Task: estimate the rev-vdW-DF2 result for GaSnTlF6 in P3, no. 143.
Answer: E_form -2.41 eV atom⁻¹

Q: What does r²SCAN+rVV10 give for La5Si2O12 in C2/m, no. 12?
A: The E_form is -3.36 eV atom⁻¹.

Q: What does OFR2 give for Ga3Al4N3As4 in Imm2 (remark: doubtful: it includes the strain energy of another functional's geometry)?
A: The E_form is -0.43 eV atom⁻¹.

Q: What does RPA@r²SCAN give for MoTiSi2C4 in P3m1, no. 156?
A: The E_form is 0.13 eV atom⁻¹.

Q: What does mBEEF give for NiPtZr2 in P2_1/m, no. 11 (remark: doubtful: it includes the strain energy of another functional's geometry)?
A: The E_form is -0.90 eV atom⁻¹.

Q: What does MACE-MPA-0 (machine-learned potential) give for LaAu2BiS4 in P2/m (remark: doubtful: it relaxed to a cell whose proportions differ from the given one's by over 8%)?
A: The E_form is -0.58 eV atom⁻¹.

Task: estimate the DFT (r2SCAN) result for Ti4MnAg3 in P4/mmm.
Answer: E_form -0.01 eV atom⁻¹

Task: estimate the PET-OMat-S (machine-learned potential) result for FePt2Co in P4/mmm, no. 123.
Answer: E_form -0.16 eV atom⁻¹

Task: estimate the DFT (LDA) result for WSe3 in P4/mbm, no. 127 (remark: doubtful: it includes the strain energy of another functional's geometry).
Answer: E_form 0.18 eV atom⁻¹

Task: estimate the DFT (LDA) result for Au2BeGeO4 in I-4, no. 82 (remark: doubtful: it includes the strain energy of another functional's geometry).
Answer: E_form -1.22 eV atom⁻¹

Q: What does DFT-PBEsol give for AgPd2Ba2 in C2/c, no. 15?
A: The E_form is -0.45 eV atom⁻¹.

Task: estimate the PBEsol+D3(BJ) result for CuBaN in C2/c, no. 15 (remark: doubtful: it includes the strain energy of another functional's geometry).
Answer: E_form -0.40 eV atom⁻¹

Task: estimate the DFT (r2SCAN) result for NbCu3Te4 in I-42m, no. 121.
Answer: E_form -0.16 eV atom⁻¹

Q: What does SevenNet-0 (machine-learned potential) give for Mg2Ge2SbPAs2 in P1, no. 1?
A: The E_form is -0.24 eV atom⁻¹.

Task: estimate the TM result for IrZrSi in P2_1/m, no. 11 (remark: doubtful: it includes the strain energy of another functional's geometry).
Answer: E_form -1.17 eV atom⁻¹

Q: What does PET-OMAD-S (machine-learned potential) give for Al6GaP6Sb in R3m, no. 160?
A: The E_form is -0.45 eV atom⁻¹.

Task: estimate the DFT (r2SCAN) result for BaCu in Pnma (remark: doubtful: it includes the strain energy of another functional's geometry).
Answer: E_form 0.02 eV atom⁻¹

Task: estimate the DFT (r2SCAN) result for FeMoSrP2 in I-4m2, no. 119.
Answer: E_form -0.76 eV atom⁻¹

Q: What does PET-OMat-S (machine-learned potential) give for InAl3N3Sb in Cm?
A: The E_form is -0.63 eV atom⁻¹.

Q: What does MS1 give for AuPt5P in P4/mmm, no. 123?
A: The E_form is -0.15 eV atom⁻¹.

Q: What does DFT (r2SCAN) give for CaIrCoSi2 in F222 (F222 order)?
A: The E_form is -0.79 eV atom⁻¹.

Task: estimate the DFT (r2SCAN) result for Ni2Pt3Fe2 in Cm, no. 8.
Answer: E_form -0.16 eV atom⁻¹

Task: estimate the MACE-MPA-0 (machine-learned potential) result for GaInNa2Se4 in Amm2, no. 38.
Answer: E_form -0.81 eV atom⁻¹

Task: estimate the SevenNet-0 (machine-learned potential) result for MoHfS2Te2 in P3m1, no. 156 (remark: doubtful: it includes the strain energy of another functional's geometry).
Answer: E_form -0.82 eV atom⁻¹

Task: estimate the MS-PBEl result for Sn6S2SeTe3 in C2/m, no. 12 (remark: doubtful: it includes the strain energy of another functional's geometry).
Answer: E_form -0.27 eV atom⁻¹

Task: estimate the TPSS result for SnSe2 in R-3m, no. 166 (remark: doubtful: it includes the strain energy of another functional's geometry).
Answer: E_form -0.38 eV atom⁻¹
Measurements on SnSe2 (P-3m1) find a formation enthalpy of -120 kJ/mol (298 K, thermochemical tables).

Q: What does DFT (LDA) give for BiTi2Nb2Sb in I4mm, no. 107?
A: The E_form is -0.10 eV atom⁻¹.

Task: estimate the DFT (r2SCAN) result for VLaGeN in P4/nmm, no. 129.
Answer: E_form -0.90 eV atom⁻¹

Task: estimate the DFT-PBEsol result for Hf3O in R32, no. 155 (remark: doubtful).
Answer: E_form -1.47 eV atom⁻¹

Q: What does hybrid DFT (HSE06) give for Ag5Pt3 in R-3m, no. 166 (remark: doubtful: it includes the strain energy of another functional's geometry)?
A: The E_form is -0.05 eV atom⁻¹.

Task: estimate the DFT (r2SCAN) result for Ir3AlB in R-3m.
Answer: E_form -0.42 eV atom⁻¹

Task: estimate the PBE+U result for FeNiSrF7 in C2, no. 5.
Answer: E_form -3.02 eV atom⁻¹